We ran PW91 on LiZn3 [No. 194] (remark: doubtful: it includes the strain energy of another functional's geometry) and found that its mixing energy relative to Li and Zn in the P63/mmc structure is -182.0 meV/atom.
When L12 scandium trialuminide (external pressure of 20 GPa) is calculated with LAK, the cell volume per atom is 15 A^3/atom.
Experimentally, TaB2 (P6/mmm) has a volume of 8.93 Å³/atom (diffraction). When AlB2-type tantalum diboride [No. 191] is calculated with PBE, the cell volume per atom is 9 A^3/atom.
In experiments on AlCu (body-centered orthorhombic), the resistivity is 11.4 μΩ cm. We ran PBEsol on AlCu [No. 194] and found that its basal-plane ρe-ph at room temperature is 8.726 μΩ cm, its phonon-limited resistivity along the c axis at room temperature is 7.178 μΩ cm, its electron-phonon coupling constant λ is 0.277 and its electronic mean free path at room temperature is 17.23 nm.
Experiment gives BP (zincblende, F-43m) at ambient pressure a band gap of 2.1 eV (300 K). We ran GW (G0W0@PBE) on c-boron monophosphide (external pressure of 20 GPa) and found that its calculated bandgap is 1.8 eV.
Measurements on unstrained AgInO2 (α, delafossite, R-3m) find a band gap of 1.92 eV. We ran PBE on 3R-silver indium oxide (+1% biaxial strain in (0001), no Poisson relaxation) and found that its calculated bandgap is 0.3 eV.
We ran PET-OMAD-S (machine-learned potential) on Al3SbAs2 [No. 119] and found that its bulk modulus B0 is 60 GPa.
When HfNb2N3 [No. 139] is calculated with PET-OMAD-S (machine-learned potential), the cell volume per atom is 11 A^3/atom.
When BaCO3 (barium carbonate) [No. 160] (uniaxial strain ε = +3% along [0001]) is calculated with PBE+D3(BJ), the strain energy is 0.725 meV/atom and the uniaxial normal stress (compression negative) is 0.721 GPa.
We ran HSE06@PBE on Hf2N2S [No. 164] (external pressure of 6 GPa) and found that its calculated minimum direct band gap is 3.036 eV.
In experiments on NaCl (Fm-3m), the band gap is 9.0 eV (approximate value). We ran LDA on rock-salt NaCl [Fm-3m] and found that its calculated bandgap is 5.1 eV.
We ran PET-OMat-S+D3(BJ) (machine-learned potential) on BAl2P2As [No. 119] and found that its bulk modulus B0 is 100 GPa.
We ran PBE on NiAs-type SnCu [No. 194] (ε_biax = +2.4% in the (0001) plane) and found that its density of states N(E) averaged over approximately EF ± 0.2 eV is 0.351 states/eV per atom, its Fermi velocity averaged over the Fermi surface is 10.82 10⁵ m/s, its strain energy is 10.79 meV/atom and its direction-averaged in-plane stress σip (positive for tension) is 3.417 GPa.
When MoAlB MAB phase is calculated with TPSS, the density of states N(E) averaged over approximately EF ± 0.2 eV is 0.230 states/eV per atom.
We ran RPBE on ordered Ga0.5Al0.5P [No. 156] and found that its cell volume per atom is 22 A^3/atom.
When TiTaVC2 [No. 160] is calculated with PET-OMat-S (machine-learned potential), the formation energy per atom is -0.6 eV atom⁻¹.